Calculated properties

Within evGW0@r²SCAN, rhombohedral PdMgF$_6$ (space group R-3) (cell parameters taken from PdZnF$_6$) is found to have a calculated smallest direct gap of 6.281 eV.
trigonal Zr$_3$Nb$_2$MoN$_6$ (space group P3m1) was studied in r²SCAN+SOC, where its volume equals 11.2 Å³/atom.
Within DFT (r2SCAN), CrSn2 (space group P6222) (remark: not the ground state) is found to have a lowest optical phonon at the zone centre (negative if imaginary) of 17.60 cm⁻¹.
monoclinic Mg$_3$ZrTi$_2$N$_6$ (space group C2/m) was studied in r²SCAN+rVV10 (remark: doubtful), where its mean electron mass equals 0.43 m_e.
tetragonal Ca$_4$Zn (space group I4/m) was studied in PET-OMAD-S (machine-learned potential), where its energy of formation equals -0.07 eV/atom.
tetragonal YRh$_4$P$_3$ (space group P4/mmm) was studied in r²SCAN+SOC, where its volume equals 14.9 Å³/atom.
Within DFT (PBEsol), tetragonal AuCu$_2$SbS$_4$ (space group I-42m) (uniaxial [001] strain of +1%) is found to have a lowest optical phonon at the zone centre (negative if imaginary) of 12.09 cm⁻¹.
Within hybrid DFT (HSE06), monoclinic Sr$_5$CaGa$_4$As$_8$ (space group C2) is found to have a density of 4.700 g/cm³, a mean distance to the nearest neighbour of 2.677 Å, a lattice constant a of 13.44 Å, a lattice constant b of 10.50 Å, a lattice constant c of 6.790 Å and a β of the conventional cell of 90.27 °.
orthorhombic Sc$_3$Ru$_2$Cu (space group Cmmm) was studied in hybrid DFT (HSE06), where its calculated band gap equals 0.00 eV.
tetragonal AlNb$_2$Ru$_3$ (space group P4/mmm) was studied in DFT (PBEsol), where its density of states within about 0.2 eV of the Fermi level equals 0.834 states/eV per atom, its shear modulus (Hill average) equals 85.15 GPa, its Young's modulus (Hill average) equals 228.8 GPa, its elastic constant C11 equals 322.2 GPa, its elastic constant C12 equals 206.6 GPa and its elastic constant C13 equals 192.2 GPa.
SrSc2HfO6 (space group P-3m1) was studied in DFT-LDA (remark: doubtful), where its hole mass (harmonic mean over directions) equals 1.628 m_e.
Within DFT (PBEsol), moissanite-6H (SiC) ((10-10) in-plane biaxial strain of +0.5%) is found to have a calculated smallest direct gap of 3.010 eV. Measurements on unstrained SiC (3C, F-43m) find a smallest direct gap of 6.0 eV (298 K).
monoclinic Ta$_2$CuPdAl$_2$ (space group C2/m) was studied in DFT (r2SCAN), where its energy of formation equals -0.41 eV/atom.
hexagonal YHI$_2$ (space group P6$_3$/mmc) was studied in HSE12s, where its calculated smallest direct gap equals 3.921 eV.
cubic ScNbRuFe (space group F-43m) was studied in DFT (PBEsol), where its volume equals 14.8 Å³/atom.
orthorhombic MoV$_2$TaC$_4$ (space group Pmm2) was studied in hybrid DFT (HSE06), where its calculated band gap equals 0.00 eV.
trigonal TiMo$_3$N$_4$ (space group P-3m1) was studied in MACE-MPA-0 (machine-learned potential), where its shear modulus (Hill average) equals 180.8 GPa, its Young's modulus (Hill average) equals 470.6 GPa, its elastic constant C11 equals 618.8 GPa, its elastic constant C12 equals 270.2 GPa, its elastic constant C13 equals 249.3 GPa and its elastic constant C33 equals 795.3 GPa.
full-Heusler Co$_2$MnSn was studied in HSE12s, where its calculated band gap equals 0.00 eV.
tetragonal PdNi$_2$Al (space group P4/mmm) was studied in DFT (r2SCAN), where its volume equals 12.2 Å³/atom.
Within hybrid DFT (HSE06), tetragonal Ag$_3$NiAl$_4$ (space group P4/mmm) is found to have a lowest optical phonon at the zone centre (negative if imaginary) of 36.42 cm⁻¹.
cubic SrSnF$_6$ (space group Fm-3m) was studied in AM05+SOC, where its calculated band gap equals 5.84 eV.
Within DFT (r2SCAN), trigonal CoPd$_2$Al$_3$ (space group P-3m1) is found to have an energy of formation of -0.71 eV/atom.
tetragonal Ni$_2$AuSn (space group I4/mmm) was studied in DFT (r2SCAN), where its lattice constant a equals 5.795 Å, its lattice constant c equals 6.882 Å, its density equals 12.45 g/cm³ and its mean distance to the nearest neighbour equals 2.677 Å.
hexagonal ScInSe$_2$ (space group P6$_3$/mmc) ((0001) in-plane biaxial strain of +1%) was studied in hybrid DFT (HSE06), where its volume equals 25.9 Å³/atom.
Within AM05, rhombohedral CdSiF$_6$ (space group R-3) is found to have a lowest optical phonon at the zone centre (negative if imaginary) of 129.9 cm⁻¹.
orthorhombic WNi$_2$ (space group Immm) was studied in DFT (r2SCAN), where its transverse speed of sound in a polycrystal equals 2.832 km/s and its elastic Debye temperature equals 410.9 K.
monoclinic MgB$_2$O$_4$ (space group C2/c) was studied in DFT (PBEsol), where its bulk modulus equals 155 GPa.
Within PET-OMAD-S (machine-learned potential), Hf2Zr4BC3 (space group C2) is found to have a volume of 15.5 Å³/atom.
Within DFT-LDA, Sr3Ga2SnSi (space group Imm2) is found to have a density of states within about 0.2 eV of the Fermi level of 0.316 states/eV per atom.
Within PET-OMat-S (machine-learned potential), cubic MgAuPtAl (space group F-43m) is found to have a bulk modulus of 124 GPa.
Within AM05, rhombohedral Sr$_2$SbCl (space group R-3m) (remark: without LO-TO splitting) is found to have a top optical phonon of 143 cm-1.
Within hybrid DFT (HSE06), tetragonal SrCrO$_4$ (space group I4$_1$/amd) (cell parameters taken from CaCrO$_4$) is found to have a calculated band gap of 3.71 eV. As measured, unstrained SrCrO4 (P21/c) has a band gap of 2.44 eV (powder, UV-visible diffuse reflectance).